Simulation summary

hexagonal PtRhTa (No. 194)
functional: PBEsol+DMFT
largest long-lived d-shell local moment in the paramagnetic state: 0.000 Bohr magnetons
max. d-shell μ_inst: 1.229 Bohr magnetons
quasiparticle mass enhancement factor m*/mb: 1.017

orthorhombic PdCu2Co9 (No. 71)
functional: DFT (PBEsol)
enthalpy of mixing ΔH_mix from the I4/mmm end members Co3Pd and Co3Cu: 2.396 meV per atom
Poisson's ratio (Voigt–Reuss–Hill average): 0.307
longitudinal sound velocity vl (polycrystalline): 6.026 km s⁻¹
shear sound speed (polycrystalline): 3.179 km s⁻¹
Debye temperature from elastic wave velocities: 476.3 K

trigonal Ti3Se4Te2 (No. 156), using the Hf3Se4Te2 cell parameters
functional: rVV10
remark: doubtful: the average over energy may be far from the value at the Fermi level itself, and can even change the other way
mean density of states in a window of roughly ±0.2 eV centred on EF: 0.487 states/eV per atom

monoclinic Bi3SbS3Te3 (No. 6)
functional: rVV10
ΔEf: -0.3 eV/atom

ilmenite-type SnZnO3 (No. 148)
functional: r²SCAN+D3(BJ)-ATM
calculated band gap Eg: 2.2 eV
experiment: band gap 3.7 eV (powder, optical absorption)

trigonal La3SeS2 (No. 164)
functional: HSE06 hybrid DFT
ΔEf: -2.3 eV/atom

tetragonal PtLaSi3 (No. 107)
functional: r2SCAN meta-GGA
lowest zone-center optical phonon frequency (negative if imaginary): 103.5 cm-1

trigonal AlGa4ScSb6 (No. 156)
functional: r²SCAN+D3(BJ)+SOC
effective mass of electrons: 0.33 m0